Calculated properties

- CsCl-type CsBr in Pm-3m, at 2 GPa: DFT-PBE conduction-band effective mass 0.51 m0
- CuAu-ordered InGaP$_{2}$ in P$\bar{4}$m2: WC conduction-band effective mass 0.09 m0 [expt.: InGaP2 (alloy, F-43m): electron mass = 0.092 m_e (film, optically detected cyclotron resonance)]
- antifluorite Na$_{2}$S: DFT-HSE06 computed minimum direct energy gap 3.540 eV
- NaCl-type ScS, +2.4% uniaxial strain along [001], other dimensions held: DFT-PBEsol N(E) within ~0.2 eV of E$_{F}$ 0.525 states/eV per atom, average Fermi velocity 7.214 10⁵ m/s, direction-averaged ω$_{p}$ 6.685 eV, bare in-plane plasma frequency ω$_{p}$,ab 6.762 eV, c-axis unscreened plasma energy 6.527 eV, direction-averaged ρλ 8.535 10⁻¹⁶ Ω m²
- InGaAlAs3 in Imm2, on the lattice of InGaAlP3: HSE06@PBE computed minimum direct energy gap 1.956 eV
- ScAl$_{2}$N$_{3}$ in I$\bar{4}$m2: SevenNet-0 (machine-learned potential) enthalpy of formation -1.4 eV/atom
- cubic BAs, +3.6% uniaxial strain along [111]: GFN1-xTB (tight binding) mean atomic volume 13 Å³/atom [expt.: unstrained BAs (F-43m): volume = 13.63 Å³/atom (diffraction)]
- Rb in I4/mmm: DFT-PBE N(E) within ~0.2 eV of E$_{F}$ 0.887 states/eV per atom, average Fermi velocity 7.312 10⁵ m/s
- Zr3WN4 in Pm-3m: PET-OMat-S (machine-learned potential) bulk elastic modulus 263 GPa
- TaTiC2 in P4/mmm, 1 + 1 superlattice: DFT-PBE direction-averaged ω$_{p}$ 6.173 eV, bare in-plane plasma frequency ω$_{p}$,ab 6.173 eV, c-axis unscreened plasma energy 6.172 eV, direction-averaged ρλ 9.437 10⁻¹⁶ Ω m², in-plane ρ$_{0}$ × λ (⊥ c) 9.443 10⁻¹⁶ Ω m², ρ$_{0}$ × λ (∥ c) 9.427 10⁻¹⁶ Ω m²
- SrS in Fm-3m, on the lattice of CaS: LAK computed minimum direct energy gap 3.227 eV [expt.: unstrained SrS (NaCl structure, Fm-3m): smallest direct gap = 4.83 eV (2 K, at X)]
- Cu in Fm-3m, +1.6% biaxial strain in the (001) plane, other dimensions held: DFT-PBE N(E) within ~0.2 eV of E$_{F}$ 0.309 states/eV per atom, average Fermi velocity 10.83 10⁵ m/s, direction-averaged ω$_{p}$ 8.845 eV, bare in-plane plasma frequency ω$_{p}$,ab 8.853 eV, c-axis unscreened plasma energy 8.830 eV, direction-averaged ρλ 6.904 10⁻¹⁶ Ω m² [expt.: unstrained Cu (Fm-3m): plasma energy = 8.8 eV (Drude fit to optical data), plasma energy = 9.3 eV (optical constants), plasma energy = 9.04 eV (unscreened Drude value)]